DFT results

Crystal; Symmetry; Case; Method; Remark; Result; experimental value
zinc-blende BeO; -; (001) biaxial strain, ε = -1.5%; r²SCAN; -; volume 7 Å^3/atom; unstrained BeO (P63mc): volume 6.90 Å³/atom (diffraction)
Pt3Au6ZnHg2; Cmm2; -; r²SCAN; -; "unit cell dimension a 4.099 Å; unit cell dimension b 12.40 Å; lattice parameter c 8.132 Å; crystal density 17.95 g/cm^3; average nearest-neighbor distance 2.774 Å; minimum first-shell coordination distance d_min of Hg 2.805 Å"; -
monoclinic Li2Mg2TlGaO6; C2; -; MACE-MPA-0 (machine-learned potential); without LO-TO splitting; highest Γ-point phonon frequency 562 cm-1; -
tetragonal Cd3S2Se; P-4m2; -; MVS; -; calculated smallest valence-to-conduction band gap at the same k-point 1.966 eV; -
monoclinic Zn2Cd2STe3; C2; -; GGA-PBEsol; doubtful; "orientationally averaged electronic relative permittivity εr,∞ 8.570; zero-frequency electronic refractive index (directional average) 2.927"; -
rhombohedral In3Al2P2As3; R3m; lattice parameters set to In3Ga2P2As3 values; HSE; -; calculated band gap 1.4 eV; -
tetragonal AgCo2BO4; I-42m; -; HSE; not the ground state; formation energy per atom -1.6 eV per atom; -
monoclinic Ca2AlGaSb2O10; C2; -; GGA-PBEsol; without LO-TO splitting; highest Γ-point phonon frequency 826 cm-1; -
orthorhombic HfWSi; Ima2; -; revTPSS; -; formation energy per atom -0.5 eV per atom; -
rhombohedral LaCu2Ga; R-3m; -; AM05; -; "D(E) averaged from about 0.2 eV below to about 0.2 eV above EF 0.700 states/eV per atom; avg. Fermi velocity vF 4.065 10⁵ m/s"; -
ZnAl2O4 spinel; -; uniaxially strained by -2.25% along [110]; WC; -; calculated smallest valence-to-conduction band gap at the same k-point 4.019 eV; -
tetragonal Fe6AlGaSi4; I4/mmm; uniaxially strained by +3% along [001]; GGA-PBEsol; -; "D(E) averaged from about 0.4 eV below to about 0.4 eV above EF 0.662 states/eV per atom; E_strain 8.139 meV per atom; uniaxial stress (tension positive) 8.167 GPa"; -
rhombohedral Hf2B; R-3m; -; r²SCAN; -; volume 16 Å^3/atom; -
Zn2Pb2BiAsSb2; P1; -; r²SCAN; -; "crystal density 6.959 g/cm^3; average nearest-neighbor distance 2.614 Å; unit cell dimension a 6.298 Å; unit cell dimension b 6.340 Å; lattice parameter c 7.808 Å; average distance from As to its 4 nearest neighbors 2.610 Å"; -
rhombohedral CoCrF6; R-3; -; PET-OMat-S (machine-learned potential); not the ground state; B0 37 GPa; -
BeCdO2; Pmn21; -; HISS+SOC; -; volume 10 Å^3/atom; -
orthorhombic ZrMoS4; Pmmn; uniaxially strained by +2.4% along [100]; HSE06+D3(BJ); -; "E_strain 5.686 meV per atom; uniaxial stress (tension positive) 3.844 GPa"; -
tetragonal ZnAlBS4; I-4; -; HSE; -; calculated smallest valence-to-conduction band gap at the same k-point 4.172 eV; -
tetragonal LiLa2CuO2S2; P-4m2; (100) biaxial strain, ε = -1.6%; PBEsol+D3; -; "E_strain 4.648 meV per atom; mean in-plane stress σ∥ (positive = tensile) -2.964 GPa"; -
cubic Rb4ClBr3; Pm-3m; uniaxially strained by +2.4% along [110]; PBEsol+D3(BJ); without LO-TO splitting; highest Γ-point phonon frequency 114 cm-1; -
Hg5SeTe4; I-4; -; TM; -; formation energy per atom -0.1 eV per atom; -
monoclinic HgGa2S2Se2; C2; under an applied pressure of 1 GPa; HSE; -; calculated band gap 2.2 eV; -
tetragonal CdSiN2; I-42d; -; HSE; -; calculated band gap 3.1 eV; -
tetragonal In3GaAs4; P-4m2; (110) biaxial strain, ε = +1.5%; HSE; -; calculated band gap 0.4 eV; unstrained In0.75Ga0.25As (alloy, F-43m): band gap 0.57 eV (12 K, band-to-band photoluminescence peak)
tetragonal GeSi2; I41/amd; uniaxially strained by +1% along [100]; PET-OMat-S (machine-learned potential); -; "directionally averaged lattice thermal conductivity κL at 300 K 60.67 W/m·K; κL perpendicular to c at 300 K 71.16 W/m·K; phonon thermal conductivity along the c-axis at 300 K 39.69 W/m·K; directionally averaged lattice thermal conductivity at 300 K without isotope scattering 70.10 W/m·K"; -
tetragonal YRhCoP2; I-4m2; -; LDA; not the ground state; "D(E) averaged from about 0.2 eV below to about 0.2 eV above EF 0.646 states/eV per atom; max. atomic spin moment ms 0.000 μB"; -
monoclinic Ta2Nb2Pt; Cm; -; HSE; -; volume 17 Å^3/atom; -
rhombohedral NaRuF6; R-3; -; PET-OMat-S (machine-learned potential); doubtful: it relaxed to a cell whose proportions differ from the given one's by over 8%; min. optical phonon freq. at Γ (imag. as negative) 49.62 cm-1; -
Ba2Sc2P2N; I4/mmm; -; HISS; -; D(E) averaged from about 0.2 eV below to about 0.2 eV above EF 0.389 states/eV per atom; -
Ag2ZnSiS2Se2; Fmm2; -; HSE; -; calculated band gap 1.6 eV; -
FeSi; Pm-3m; -; PBEsol+DMFT; -; "maximum long-time d-shell magnetic moment in the paramagnetic phase 0.124 μB; largest instantaneous d-shell moment m_inst 1.550 μB; quasiparticle mass enhancement factor m*/mb 1.293"; -
monoclinic Cs2BaCd2Se4; C2/m; uniaxially strained by +2.4% along [100]; DD-RSH-CAM; -; calculated band gap 3.1 eV; -